First-principles data

Within hybrid DFT (HSE06), monoclinic GaIn2P3Y6 (space group C2/m) (biaxial ε∥ = +0.5%, (010) plane) is found to have a computed band-gap energy of 0.00 eV.

Within hybrid DFT (HSE06), trigonal Al2GaN4Sc (space group P3m1) (pressurized to 3 GPa) is found to have a computed band-gap energy of 4.08 eV.

Within HISS, orthorhombic O4RhScZn (space group Imma) (biaxial ε∥ = +1.5%, (100) plane) is found to have a computed band-gap energy of 3.66 eV.

tetragonal AgLaSi (space group I4_1md) (biaxial ε∥ = +2.4%, (001) plane) was studied in DFT (PBEsol), where its computed band-gap energy equals 0.00 eV.

Within DFT (r2SCAN), orthorhombic MgSSe2Zn2 (space group Cmc2_1) is found to have a computed band-gap energy of 2.64 eV.

Within HSE12s, tetragonal Nb3PtRh2 (space group P4/mmm) is found to have a computed band-gap energy of 0.00 eV.

Within r2SCAN+D3(BJ), PdO2 (space group P63mc) (+1% biaxial strain in the (0001) plane) is found to have a computed band-gap energy of 1.19 eV.

Within DFT (r2SCAN), rhombohedral AlPtS2 (space group R-3m) is found to have a computed band-gap energy of 0.00 eV.

orthorhombic Al2AsB3N4 (space group Imm2) (in the unit cell of Al2B3N4P) was studied in TASK, where its computed band-gap energy equals 0.90 eV.

Heusler Co2MnTi (space group Fm-3m) was studied in DFT (LDA), where its computed band-gap energy equals 0.00 eV.

Within HSEsol, 2H-Ag (biaxial ε∥ = +1%, (11-20) plane) is found to have a computed band-gap energy of 0.00 eV. In the lab, unstrained Ag (Fm-3m) shows a band gap of 0 eV (a metal, no gap).

η-AuSn4 (space group Ccce) (uniaxial [001] strain of +0.8%) was studied in MS0, where its computed band-gap energy equals 0.00 eV.

In6PSb5 (space group C222) (+6.75% shear strain between [100] and [010]) was studied in DFT (LDA), where its computed band-gap energy equals 0.00 eV.

Within hybrid DFT (HSE06), hexagonal C2GaSnV4 (space group P-6m2) (in the unit cell of V4GaGeC2) is found to have a computed band-gap energy of 0.00 eV.

rhombohedral NaRhTe2 (space group R-3m) was studied in DFT (PBEsol), where its computed band-gap energy equals 0.21 eV.

trigonal Ag2As2BaCa (space group P-3m1) ((11-20) in-plane biaxial strain of +2%, no out-of-plane cell relaxation) was studied in revPBE0+SOC, where its computed band-gap energy equals 0.87 eV.

rhombohedral AsBrSr2 (space group R-3m) (biaxial ε∥ = +3.6%, (0001) plane) was studied in PBE0, where its computed band-gap energy equals 2.71 eV.

L12 Mn3Pt (uniaxial [110] strain of -1.2%) was studied in DFT (PBEsol) (remark: doubtful), where its computed band-gap energy equals 0.00 eV. As measured, unstrained Mn3Pt (cubic L1_2, Pm-3m) has a band gap of 0 eV (metallic, no gap).

Within DD-r2SCANH+SOC, rhombohedral F6HfZn (space group R-3) is found to have a computed band-gap energy of 12.31 eV.

Within hybrid DFT (HSE06), tetragonal Be2S4SeZn3 (space group I-4m2) (strained +2.4% in shear between [100] and [001]) is found to have a computed band-gap energy of 3.85 eV.

WMo (space group R3) was studied in hybrid DFT (HSE06), where its computed band-gap energy equals 0.00 eV.

Within hybrid DFT (HSE06), tetragonal Ga2S3 (space group I4_1md) is found to have a computed band-gap energy of 3.75 eV. As measured, Ga2S3 (Cc) has a band gap of 3.2 eV.

Within hybrid DFT (HSE06), monoclinic S3SeTe4W4 (space group Pm) is found to have a computed band-gap energy of 0.84 eV.

trigonal NbPtS6Sn (space group P3m1) was studied in r2SCAN-L, where its computed band-gap energy equals 0.00 eV.

Within vdW-DF3-opt1, ZrPtGe2 (space group P4/nmm) (on the lattice of ZrCoGe2) is found to have a computed band-gap energy of 0.00 eV.

Within WC, zinc-blende InSb (biaxial ε∥ = +3%, (001) plane) is found to have a computed band-gap energy of 0.00 eV. When unstrained InSb (sphalerite, F-43m) is measured, the band gap is 0.17 eV (300 K, direct).

Within hybrid DFT (HSE06), monoclinic OS3Si2 (space group C2) (biaxial ε∥ = +1%, (010) plane) is found to have a computed band-gap energy of 4.50 eV.

Within hybrid DFT (HSE06), hexagonal CuKS (space group P6_3/mmc) is found to have a computed band-gap energy of 1.64 eV.

Within hybrid DFT (HSE06), tetragonal AgPtSi2Sr (space group I-4m2) is found to have a computed band-gap energy of 0.00 eV.

Within hybrid DFT (HSE06), cubic BaCaNiO6Sb (space group F-43m) is found to have a computed band-gap energy of 0.00 eV.

monoclinic Mo2S2Se4W (space group Cm) (uniaxial [010] strain of +2.4%) was studied in optB88-vdW, where its computed band-gap energy equals 0.86 eV.

BaTa2O6 (space group P-31m) (+3% biaxial strain in the (11-20) plane) was studied in HISS, where its computed band-gap energy equals 6.69 eV. In the lab, unstrained BaTa2O6 (orthorhombic) shows a band gap of 4.1 eV.